HfPtS₄ in P2/m, (100) plane strained biaxially by +1.2% | GW (G0W0 from LDA) (remark: doubtful: the step to a band edge, which was taken from another method's bands, may not hold here) | theoretical lowest direct bandgap 1.591 eV
LiCuO in I4/mmm | PBEsol | theoretical lowest direct bandgap 1.747 eV
1T-HfSe₂ in P-3m1, (0001) plane strained biaxially by +0.75% | LDA (remark: doubtful: the gap is so narrow that the bands may be crossed or inverted) | theoretical lowest direct bandgap 1.127 eV; vs measured: unstrained HfSe2 (1T, P-3m1): smallest direct gap = 2.02 eV (reflectivity)
Pb₃ZrTi₂O₉ in Pmm2, uniaxial strain ∥ [100]: +1.5% | LDA | theoretical lowest direct bandgap 2.184 eV
Pb₃S₂Te in I4/mmm, uniaxial strain ∥ [001]: -1.5% | r2SCAN+rVV10 | theoretical lowest direct bandgap 0.390 eV
ordered W₀.₅Mo₀.₅S₂ in P-6m2 | HSE06 | theoretical lowest direct bandgap 1.956 eV; vs measured: W0.5Mo0.5S2 (alloy, P63/mmc): smallest direct gap = 1.85 eV (photoluminescence)
ordered PbZr₀.₅Ti₀.₅O₃ in Pmm2, (010) biaxial strain, ε∥ = +2.25%, ε⊥ = 0 | PBE0 | theoretical lowest direct bandgap 4.379 eV
RbBiO₂ in C2/c | HSE06@PBE | theoretical lowest direct bandgap 3.206 eV
RbAgO in I4/mmm | WC | theoretical lowest direct bandgap 1.457 eV
LiBSiO₄ in I-4 | HSEsol | theoretical lowest direct bandgap 9.002 eV
SiO2 in P6222, +1.6% biaxial strain in the (10-10) plane | PBE | theoretical lowest direct bandgap 5.576 eV; vs measured: unstrained SiO2 (P42/mnm): optical gap = 8.75 eV (single crystal, 290 K, optical absorption threshold)
β-TeO₃, pressure: 5 GPa | r2SCAN+rVV10 | theoretical lowest direct bandgap 2.263 eV
ZnTe in F-43m | PBEsol | theoretical lowest direct bandgap 1.238 eV; vs measured: band gap = 2.28 eV (zincblende, 300 K)
HfSSe in P3m1 | GW (G0W0 from PBE) | theoretical lowest direct bandgap 2.506 eV
BaMnSbBi in I4/mmm | HSE06 (remark: doubtful: the step to a band edge, which was taken from another method's bands, may not hold here) | theoretical lowest direct bandgap 0.569 eV
BiCuSeO in P4/nmm, -3% biaxial strain in the (110) plane | r²SCAN | theoretical lowest direct bandgap 0.812 eV
NaYGe₂O₆ in P4/mmm | HSE06@PBE | theoretical lowest direct bandgap 3.595 eV
ordered Hf₀.₅Zr₀.₅Ge₀.₅Si₀.₅O₄ in P-1 | LDA | theoretical lowest direct bandgap 1.440 eV
ordered CsSnCl₁.₅Br₁.₅ in Pmm2, (001) plane strained biaxially by +2.4% | MS2 | theoretical lowest direct bandgap 1.147 eV; vs measured: unstrained CsSnCl1.5Br1.5 (alloy, Pm-3m): band gap = 2.26 eV (diffuse reflectance)
ZrSi₄C₅ in I-4 | HSE06@PBE | theoretical lowest direct bandgap 2.734 eV
YNbO₄ in P-4m2, pressure: 8 GPa | GW (G0W0 from PBE) | theoretical lowest direct bandgap 3.180 eV; vs measured: YNbO4 (C2/c) at ambient pressure: band gap = 4.1 eV (powder, absorption edge and luminescence excitation)
PbSnHf2O6 in P4/mmm | r²SCAN | theoretical lowest direct bandgap 2.457 eV
TaNbSe₅ in Pmm2 | PBE0@PBE | theoretical lowest direct bandgap 2.322 eV
ScBi₂GaO₆ in R3, uniaxial strain ∥ [0001]: -0.5% | PBE | theoretical lowest direct bandgap 3.051 eV